First-principles data

BeAl2O4 [Pnma]; r2SCAN meta-GGA; bulk modulus K: 236 GPa; vs measured: bulk modulus = 242 GPa
Ca3Gd2Nb5N10 [R-3m]; r2SCAN meta-GGA (remark: the magnetic order is undecided); largest atom-resolved magnetic moment: 6.87 μ_B; saturation magnetic polarisation J_s: 0.63 T; Fermi-level spin polarization magnitude: 2 %; magnetic energy difference ΔE = E_other − E_FM (lowest-energy other order): 0.4 meV per magnetic atom
MnAs2O4 [I-4]; r2SCAN+U; largest atom-resolved magnetic moment: 4.10 μ_B; saturation magnetic polarisation J_s: 0.00 T; magnetic energy difference ΔE = E_other − E_FM (lowest-energy other order): -33 meV per magnetic atom
NbMoBr6 [P-31m]; r2SCAN+U+rVV10; crystallographic density D_x: 4.76 g/cm^3; energy above the lowest-energy combination of other phases: 87 meV atom⁻¹
(NH4)2S4 [C2]; DD-RSH-CAM; calculated difference between the lowest direct and fundamental band gaps (E_dir − E_g) in DD-RSH-CAM: 0.02 eV
Cs2CuO3 [C2/m]; r2SCAN meta-GGA; net spin moment: 0.0 Bohr magnetons per atom
La2CoAlO6 [P21/c]; r2SCAN+U; crystallographic density D_x: 6.97 g/cm^3
ScPS4 [C2/m]; HSE06 hybrid DFT; calculated electronic band gap: 2.4 eV
KNa2BO3 [Pmmn]; r2SCAN meta-GGA; calculated electronic band gap: 2.9 eV
TbCuSi [P63/mmc]; DFT (PBEsol); crystallographic density D_x: 7.66 g/cm^3; density of states at the Fermi energy: 0.41 per eV per atom
ScOsZn [Cmcm]; r2SCAN meta-GGA; shear elastic modulus: 60 GPa; Young's modulus of elasticity: 161 GPa
La3As2O7Br [P42/mnm]; r2SCAN meta-GGA; cell volume per atom: 18 Å^3/atom
BeFeCrO4 [Pnma]; r2SCAN meta-GGA; calculated electronic band gap: 0.7 eV
CsCoCrF6 [Imma]; r2SCAN+U; net spin moment: 0.0 Bohr magnetons per atom
YIr2B [P6222]; DFT (PBE); shear elastic modulus: 34.2 GPa; Young's modulus of elasticity: 97 GPa
YFeI [P-3m1]; r2SCAN+rVV10 (remark: the magnetic order is undecided); net spin moment: 0.4 Bohr magnetons per atom
NiAlCrO4 [P2/c]; r2SCAN+U; crystallographic density D_x: 4.92 g/cm^3; energy above the lowest-energy combination of other phases: 0 meV atom⁻¹
SrCrO3 [P1]; r2SCAN+U; largest atom-resolved magnetic moment: 1.64 μ_B; saturation magnetic polarisation J_s: 0.00 T; magnetic energy difference ΔE = E_other − E_FM (lowest-energy other order): -11 meV per magnetic atom; vs measured: SrCrO3 (tetragonal perovskite, P4/mmm): ordered moment = 0.8 μB (for Cr, minority tetragonal phase)
NaCrVO4 [Cmc21]; r2SCAN+U; cell volume per atom: 10 Å^3/atom
ilmenite-type CaSnO3; DFT (PBE); ΔE_f: -2.2 eV per atom
Zn3PBr3 [Pm]; r2SCAN+rVV10; net spin moment: 0.0 Bohr magnetons per atom
GdCu3Al2 [Cmmm]; r2SCAN meta-GGA; net spin moment: 0.0 Bohr magnetons per atom
Eu2Ga3Ge [P-6m2]; r2SCAN meta-GGA; ΔE_f: -0.7 eV per atom
double perovskite Cs2KBiF6; DFT (PBE); cell volume per atom: 23 Å^3/atom; vs measured: volume = 21.83 Å³/atom (diffraction)
PbS2O7 [C2/c]; r2SCANh; ΔE_f: -1.4 eV per atom
α-GaO(OH) [Pnma]; r2SCAN meta-GGA; cell volume per atom: 8 Å^3/atom; vs measured: volume = 8.21 Å³/atom (303 K, diffraction)
layered antiperovskite Li7O2Br3; r2SCAN0; net spin moment: 0.0 Bohr magnetons per atom
LiAlTe2 [P21/c]; r2SCAN+rVV10; crystallographic density D_x: 4.25 g/cm^3; E_coh: 3.35 eV per atom
OsN2F3 [C2/c]; r2SCAN meta-GGA; ΔE_f: -1.1 eV per atom
Cs2YInF6 [Fm-3m]; HSE06 hybrid DFT; calculated E_g^dir: 5.03 eV
LiSrAs [P-6m2]; r2SCAN meta-GGA; crystallographic density D_x: 3.89 g/cm^3; E_coh: 3.20 eV per atom
Ba2AsCl [R-3m]; HSE06 hybrid DFT; calculated E_g^dir: 1.73 eV